Simulation summary

According to DFT (r2SCAN), strontium zinc oxide (SrZnO2) (Pnma) has a highest principal lattice thermal conductivity (LTC) at 300 K from an r2SCAN phonon BTE calculation of 6.48 W/(m·K). At the DFT (r2SCAN) level, argutite (germanium dioxide) shows a computed bandgap of 2.40 eV. When it is measured, the band gap is 4.68 eV (rutile, 10 K, optical absorption). According to r2SCAN+rVV10, AgIn2PSe2 (I-4m2) has a density ρ of 5.42 g cm⁻³, a signed distance to the hull of all other phases (positive above) of 16 meV per atom and an atomisation energy per atom of 3.34 eV atom⁻¹. According to HSE06 with spin-orbit coupling, SrSbSe2F (P4/nmm) has an E_inv (HSE06, negative for inverted bands) of 4.14 eV, a SOC-included electronic gap at the HSE06 level of 0.08 eV and a topological gap (HSE06) of 0.00 eV. At the r2SCAN+rVV10 level, AuGaSeTe (Cc) shows an elastic shear modulus of 15 GPa and an elastic modulus (E) of 40 GPa. According to r2SCAN+U, quasi-harmonic to first order, Ag2Ba4O7 (P21/c) has an average linear thermal expansion coefficient at 300 K (r2SCAN+U) of 15.1 ppm/K, a r²SCAN+U average coefficient of linear thermal expansion between 300 and 1000 K of 16.1 ppm/K, a mean Grüneisen coefficient at 300 K using Hubbard-corrected r2SCAN of 1.73 and a product of volumetric thermal expansion coefficient and isothermal bulk modulus at 300 K (r2SCAN+U) of 3.61 MPa/K. According to r2SCAN+rVV10, AlHf3N (Cmcm) has a magnetic moment of 0.00 Bohr magnetons per atom. At the DFT (r2SCAN) level, stannite copper zinc silicon selenide shows an E_f of -0.49 eV atom⁻¹.